crystal & space group & case & method & result & observed \\
\hline
trigonal MgYAlGe$_{2}$ & P3m1 & point defect Li$_\text{Mg}$, 11.1% Li & r²SCAN & a-axis length 4.251 Å; cell length c 6.919 Å; ⟨d$_{NN}$⟩ (dopant site, 7-fold coordination) 2.747 Å; per-atom volume change ΔV/V$_{0}$ -0.465 % & - \\
Y2Rh3Au & R-3m & Cd substituting for Au, 1 in 4 & r²SCAN & a-axis length 5.425 Å; cell length c 12.98 Å; ⟨d$_{NN}$⟩ (dopant site, 6-fold coordination) 2.673 Å; per-atom volume change ΔV/V$_{0}$ 0.732 % & - \\
tetragonal Ti$_{3}$TaMn$_{2}$ & P4/mmm & - & r²SCAN & a-axis length 2.983 Å; cell length c 9.816 Å; density 8.260 g cm⁻³; ⟨d$_{NN}$⟩ 2.596 Å; min. internuclear distance 2.514 Å & - \\
Ti6PdBi & Pm-3 & Sb substituting for Bi, 1 in 4 & r²SCAN & a-axis length 5.152 Å; ⟨d$_{NN}$⟩ (dopant site, 12-fold coordination) 2.876 Å; per-atom volume change ΔV/V$_{0}$ -0.592 % & - \\
D019 Ti$_{3}$In & P6$_{3}$/mmc & point defect Ga$_\text{In}$, 1 in 6 & r²SCAN & a-axis length 5.863 Å; cell length c 4.751 Å; ⟨d$_{NN}$⟩ (dopant site, 12-fold coordination) 2.873 Å; per-atom volume change ΔV/V$_{0}$ -1.637 % & - \\
monoclinic SnSi$_{4}$C$_{5}$ & Cm & point defect B$_\text{C}$ (site 2 of 5), 1 in 15 & r²SCAN & a-axis length 10.57 Å; unit-cell parameter b 3.171 Å; cell length c 7.832 Å; ⟨d$_{NN}$⟩ (dopant site, 4-fold coordination) 2.008 Å; per-atom volume change ΔV/V$_{0}$ 1.369 % & - \\
Re2STe3 & P-1 & P substituting for S, 1 in 6 & r2SCAN+D3(BJ) & a-axis length 6.906 Å; unit-cell parameter b 6.834 Å; cell length c 7.110 Å; ⟨d$_{NN}$⟩ (dopant site, 3-fold coordination) 2.376 Å; per-atom volume change ΔV/V$_{0}$ -1.448 % & - \\
CdGa2SiO6 & P-3m1 & - & r²SCAN & a-axis length 2.994 Å; cell length c 14.73 Å & - \\
orthorhombic Ti$_{5}$Mo$_{3}$N$_{4}$ & Pmm2 & - & r²SCAN & a-axis length 4.150 Å; unit-cell parameter b 4.272 Å; cell length c 8.288 Å & - \\
tetragonal Si$_{4}$CGe$_{3}$ & P$\bar{4}$m2 & - & r²SCAN & a-axis length 3.700 Å; cell length c 10.58 Å; density 3.925 g cm⁻³; ⟨d$_{NN}$⟩ 2.247 Å; Ge–neighbour distance averaged over the 4 closest atoms 2.342 Å & - \\
LTO La$_{2}$NiO$_{4}$ & - & - & GGA-PBEsol & a-axis length 5.297 Å; unit-cell parameter b 12.80 Å; cell length c 5.346 Å & a = 5.462, b = 12.561, c = 5.497 Å (diffraction, on the paper's own axes) \\
Ba2Au3Sn4Bi & P-4m2 & - & r²SCAN & a-axis length 5.004 Å; cell length c 11.24 Å & - \\